Simulation summary

ScAu4 (I4/m) | LAK | mean density of states in a window of roughly ±0.4 eV centred on EF: 0.302 states/eV per atom
HgCd3Te4 (Amm2) | LDA | volume: 33.6 Å³/atom
3R-CuGaO2, +1.6% [0001] uniaxial strain | HISS | calculated VBM–CBM gap: 3.28 eV [lab value: unstrained CuGaO2 (R-3m): band gap = 2.55 eV (powder, optical absorption)]
TiNi2Ge (P63/mmc), on the lattice of ZrNi2Ge | LDA | mean density of states in a window of roughly ±0.2 eV centred on EF: 0.828 states/eV per atom
Pb4Bi2O (I4/mmm) | GGA-PBEsol | mean density of states in a window of roughly ±0.2 eV centred on EF: 0.244 states/eV per atom | polycrystalline shear modulus in the Voigt-Reuss-Hill approximation: 13.53 GPa | Young's modulus (Voigt–Reuss–Hill average): 37.34 GPa | elastic tensor component C11: 91.77 GPa | elastic tensor component C12: 31.58 GPa | elastic tensor component C13: 29.80 GPa
FeS (P63/mmc) | rSCAN | mean density of states in a window of roughly ±0.4 eV centred on EF: 0.888 states/eV per atom
Sc2InAlN4 (Pm), +1.5% (010) biaxial strain | PBEsol on HSE06 bands + spin-orbit coupling | direction-averaged μe at room temperature: 449.8 cm² V⁻¹ s⁻¹ | average electron mobility μe parallel to the strain plane at room temperature: 393.6 cm² V⁻¹ s⁻¹ | electron mobility μ⊥ (perpendicular to the strained plane, T = 300 K): 562.0 cm² V⁻¹ s⁻¹
TiO2 (Fd-3m) | TASK | calculated VBM–CBM gap: 4.24 eV [lab value: TiO2 (anatase, I41/amd): band gap = 3.3 eV]
Ge2Bi2Se5 (R3m) | rev-vdW-DF2 (remark: without LO-TO splitting) | maximum zone-center phonon frequency (no LO-TO splitting): 202 cm-1
NiMgGe (P4/nmm) | GGA-PBEsol | bulk resistivity at room temperature: 15.5 micro-ohm cm
GaAl2Te3 (C2/m) | r2SCAN+D4 | electron band mass: 0.37 mₑ
ZnAl4P4S (R3m) | r²SCAN | volume: 20.4 Å³/atom
ordered In0.5Al0.5P (P3m1), under an applied pressure of 4 GPa | GGA-PBEsol | volume: 21.7 Å³/atom
CsTiO6Br (P312) | PBEsol+DMFT | calculated VBM–CBM gap: 2.69 eV
Y6Zn3Al2Ga (Immm) | GGA-PBEsol | volume: 22.2 Å³/atom
CdSnF6 (P312), in the MgSnF6 lattice | LDA | calculated VBM–CBM gap: 3.60 eV
LaNi2As2 (I4/mmm), -1.5% (001) biaxial strain | HSE06 | wavenumber of the lowest-lying optical phonon at the Brillouin zone centre (negative if imaginary): 64.62 cm-1
half-Heusler NbIrSn | WC (remark: doubtful) | hole conductivity effective mass (directional harmonic mean): 0.383 mₑ
GaAl3P2Sb2 (P-4m2), -1% [001] uniaxial strain | GGA-PBEsol (remark: without LO-TO splitting) | maximum zone-center phonon frequency (no LO-TO splitting): 395 cm-1
CaIrGa3 (I4mm), on the lattice of CaIrSn3 | GGA-PBEsol (remark: doubtful: a control may not isolate what it is meant to, or may not be quite as described) | ρλ product along [001]: 17.11 10⁻¹⁶ Ω m²
CsRbLi3I5 (Cm) | PET-MAD-S 1.6 (machine-learned potential) | formation enthalpy: -1.66 eV atom⁻¹
Sc3ZrO (Pm-3m) | GGA-PBEsol | volume: 17.8 Å³/atom
CuGaSeTe (I212121) | r2SCAN+D4 | formation enthalpy: -0.42 eV atom⁻¹
Mg2Cd4ZnS7 (R3m) | HSE12s | calculated VBM–CBM gap: 2.64 eV